Calculated properties

According to HSE06+D3, SnAu2K2S4 in P-1 has a volume of 26 Å3/atom. Experiment gives it a volume of 26.85 Å³/atom (diffraction).
According to revTPSS, AlB2-type HoB2 has a volume of 12 Å3/atom. Experimentally, HoB2 (P6/mmm) has a volume of 11.85 Å³/atom (diffraction).
At the PBE level, Ga3Ce3Ge2O10S3 in P-62c shows a volume of 16 Å3/atom.
At the HSE06 level, sapphire (Al2O3) shows a volume of 8 Å3/atom. Experiment gives it a volume of 8.47 Å³/atom (diffraction).
According to optB88-vdW, olivine-type Cd2GeO4 in Pnma has a volume of 14 Å3/atom. Experiment gives it a volume of 13.54 Å³/atom (diffraction).
According to HSE06+D3, PbCl2-type SnCl2 has a volume of 26 Å3/atom. In experiments on SnCl2 (Pnma), the volume is 26.49 Å³/atom (diffraction).
According to rev-vdW-DF2, Sn2BaS5 in Pccn has a volume of 25 Å3/atom. Experiment gives it a volume of 25.21 Å³/atom (293 K, diffraction).
At the LAK level, Ag2Y in I4/mmm shows a volume of 23 Å3/atom.
At the PET-OMat (a learned potential that was trained on PBE), at its own relaxed structure and not DFT's level, cubic Laves phase Co2Ta shows a volume of 13 Å3/atom. In the lab, it shows a volume of 12.59 Å³/atom (diffraction).
According to PBEsol, defect chalcopyrite Ga2CdS4 has a volume of 22 Å3/atom. Measurements on it find a volume of 22.37 Å³/atom (diffraction).
According to r2SCAN+D3, orthorhombic perovskite MgNaF3 has a volume of 11 Å3/atom. Experimentally, MgNaF3 (Pnma) has a volume of 11.20 Å³/atom (175 K, diffraction).
According to MS2, Nb2Rb3AsSe11 in Cc has a volume of 30 Å3/atom. Experimentally, Nb2Rb3AsSe11 (Cc) has a volume of 29.12 Å³/atom (diffraction).
At the vdW-DF3-opt2 level, chalcopyrite GaAgTe2 shows a volume of 31 Å3/atom. When it is measured, the volume is 29.51 Å³/atom (diffraction).
At the rev-vdW-DF2 level, Sn2P2S6 in Pc shows a volume of 23 Å3/atom. In the lab, it shows a volume of 22.86 Å³/atom (diffraction).
According to revTPSS, ZrSi2 in Cmcm has a volume of 16 Å3/atom. In experiments on it, the volume is 16.71 Å³/atom (diffraction).
According to PBEsol, HgYCsSe3 in Cmcm has a volume of 30 Å3/atom. In experiments on it, the volume is 30.65 Å³/atom (153 K, diffraction).